Compound  Symmetry  System  Method  Remark  Result  experimental value
Ga3AlN4  P3m1  (11-20) surface, 6.4 Å film  MACE-MPA-0 (machine-learned potential)  -  specific surface energy 1.7 J m⁻²  -
SrAg4AsSb  R3m  Te substituting for As, 1 in 4  LDA  doubtful: it includes the strain energy of another functional's geometry  energy of substitution 0.0 eV  -
diamond cubic Si  Fd-3m  (111) surface, 12.5 Å film, hydrogen-capped  LDA  doubtful: it includes the strain energy of another functional's geometry  γ (relative to bulk and molecular H$_{2}$) 0.103 J m⁻²  -
In$_{2}$PSb  P3m1, trigonal  (11-20) surface, t$_{film}$ = 8.9 Å  r2SCAN+rVV10  -  theoretical E$_{gap}$ 1.3 eV  -
B$_{2}$PSb  P3m1, trigonal  (11-20) surface, t$_{film}$ = 6.9 Å  PBE  -  EA 4.3 eV  -
alpha-GeSe  Pnma, orthorhombic  two-dimensional crystal, 4 layers thick  revPBE  -  EA 3.6 eV  GeSe (Pnma): electron affinity 4.27 eV (ionisation energy less the band gap)
Heusler AlFe$_{2}$Mn  Fm-3m, cubic  Mn$_\text{Al}^{0}$ defect, 32 atoms per supercell  PBE  -  average DOS within approximately ±0.4 eV of the Fermi level 0.972 states/eV per atom; spin polarisation in the vicinity of the Fermi level 77.29 %; total spin moment per cell 20 μ_B; highest spin moment of any atom 2.539 μ_B  -
MoNbSe$_{8}$W$_{2}$  Pmm2, orthorhombic  P$_\text{Se}$ defect (site 1 of 4), 1 in every 16 substituted  r2SCAN+D3(BJ)  -  energy of substitution 1.3 eV  -
Fe$_{3}$Ge$_{2}$MoW$_{2}$  Pmmm, orthorhombic  -  PBEsol  -  net magnetization 0.8 Bohr magnetons per atom  -
Hg2Zn3TeS2Se2  Pm  -  r2SCAN  -  theoretical E$_{gap}$ 0.0 eV  -
In2AlN3  P3m1  neutral In vacancy (site 2 of 2), 24-atom cell  PBEsol  doubtful: the cell isn't fully relaxed  total spin moment per cell 2.736 μ_B; highest spin moment of any atom 0.454 μ_B  -
AsGaSc$_{2}$Ta$_{2}$  F222, orthorhombic  (110) surface, t$_{film}$ = 4.5 Å  r2SCAN  -  average DOS within approximately ±0.2 eV of the Fermi level 0.732 states/eV per atom  -
Hf$_{2}$S$_{6}$Zr  C2/m, monoclinic  two-dimensional crystal, 2 layers thick  PBE+D3(BJ)  -  EA 5.3 eV  -
SeTe$_{3}$Zr$_{2}$  P3m1, trigonal  I$_\text{Te}$ defect (site 1 of 3), doped with 8.33% iodine and biaxially strained by -0.5% in the (0001) plane  rev-vdW-DF2  -  lattice parameter a 3.834 angstrom; unit cell dimension c 13.80 angstrom; average distance from the impurity site to the 3 nearest atoms 2.990 angstrom; volume change per atom 1.331 %  -
AsLi$_{3}$  Fm-3m, cubic  (110) surface, t$_{film}$ = 15.2 Å  PBE  -  theoretical lowest direct bandgap 1.125 eV  -
Ni2TlS2  I4/mmm  (101) surface, 10.7 Å film  r2SCAN  -  average DOS within approximately ±0.2 eV of the Fermi level 0.942 states/eV per atom  -